Within rMGGAC, vanadium tin selenide (VSn₃Se₈) (No. 164) (-2.25% (0001) biaxial strain) is found to have a magnetic moment per atom of 0.1 μB/atom.

Within r²SCAN, C15 LaNi₂ (No. 227) is found to have an average DOS within approximately ±0.2 eV of the Fermi level of 0.565 states/eV per atom, a Voigt–Reuss–Hill shear modulus of 30.72 GPa, a Hill Young's modulus EH of 84.30 GPa, an elastic tensor component C11 of 145.8 GPa, an elastic tensor component C12 of 92.16 GPa and an elastic tensor component C44 of 33.61 GPa.

the Ir-Rh compound IrRh₇ (No. 225) was studied in r²SCAN, where its K0 equals 295 GPa.

Experiment gives unstrained PtCoO2 (delafossite 3R, R-3m) a band gap of 0 eV (metallic, no gap). Within rSCAN, PtCoO2 (R-3m) (+3% uniaxial strain along [0001]) is found to have a calculated band-gap energy of 0.0 eV.

Nb₂Re₂S₇Te (No. 6) (+1% strain applied along the [010] axis) was studied in HISS, where its me* equals 0.84 m_0.

Within PET-OMat-S (machine-learned potential), the Hf-Ta-Nb compound HfTa₃Nb₄ (No. 65) is found to have a configurational energy (P4/mmm ordering taken as zero) of -2.125 meV/atom.

Within mBEEF, PtSiCSn (No. 25) is found to have a spectral reflectance at 589 nm of 59.53 %, a refractive index at a wavelength of 589 nm of 2.252, an extinction coefficient at 589 nm of 3.418, a refractive index at a wavelength of 193 nm of 1.798 and an extinction coefficient at 193 nm of 1.789.

Within PET-OMat-S (machine-learned potential), Zr2Ta2C3 (C2/m) (+3% shear strain between [001] and [010]) is found to have an E_strained − E_unstrained of 5.536 meV/atom and a shear stress of 4.261 GPa.